DFT results

According to SCAN, calcium difluoride [#225] has a calculated lowest direct bandgap of 8.185 eV. Experiment gives CaF2 (Fm-3m) a smallest direct gap of 12.1 eV (far-UV reflectance). According to r2SCAN, intermetallic Y3Ag2Al [#164] has a formation energy of -0.39 eV atom⁻¹. At the rev-vdW-DF2 level, ordered Sn0.5Si0.5Se2 [#82] (remark: doubtful) shows an electron band mass of 0.53 m_0. At the PET-OMat-S (machine-learned potential) level, ordered Mg0.5Zn0.5Zr2 [#123] (remark: doubtful: it relaxed to a cell whose proportions differ from the given one's by over 8%) shows a mean atomic volume of 21.9 Å³ per atom. According to PET-OMat-S (machine-learned potential), strontium platinum tungsten oxide (SrPtWO6) [#149] has a mean atomic volume of 14.7 Å³ per atom. According to r2SCAN, Ga2CS [I-42d] (-1.2% biaxial strain in the (100) plane) has a low-frequency dielectric constant of 12.1. At the r²SCAN+rVV10 level, intermetallic ScCu4In [#216] (+2.4% strain along [001], no Poisson relaxation) shows a near-Fermi-level density of states (DOS, window half-width ≈ 0.2 eV) of 0.100 states/eV per atom, a ΔE vs. the undeformed cell of 5.095 meV/atom and an applied uniaxial stress (σ > 0 for tension) of 4.676 GPa. According to optB88-vdW, intermetallic TaNb2Au6 [#166] (under 8 GPa pressure) has a mean atomic volume of 16.9 Å³ per atom. According to SCAN+rVV10, BaAuInGe2 [I-4m2] has a mean atomic volume of 23.6 Å³ per atom. According to HSE06, AgF6Te [#225] has a lowest optical phonon frequency at Γ (imaginary shown as negative) of 33.18 cm⁻¹. At the SevenNet-0 (machine-learned potential) level, intermetallic BaAu2Sn [#166] shows a lowest optical phonon frequency at Γ (imaginary shown as negative) of 50.11 cm⁻¹. At the r2SCAN level, In4GaPSb4 [R3m] (remark: without LO-TO splitting) shows a maximum zone-center phonon frequency (no LO-TO splitting) of 301 cm⁻¹. At the HISS level, intermetallic MgCaAuAg [#216] shows a bulk modulus B_0 of 54 GPa. At the HSE06 level, Ga3In3N4Sb2 [#156] shows a calculated E_g of 0.00 eV. At the EAM (force field) level, intermetallic W5Mo4 [#139] (-1% (100) biaxial strain) (remark: without LO-TO splitting) shows a maximum zone-center phonon frequency (no LO-TO splitting) of 257 cm⁻¹. At the LDA level, SnSi3 [Cmcm] (-1% biaxial strain in the (001) plane) shows a mean atomic volume of 22.2 Å³ per atom.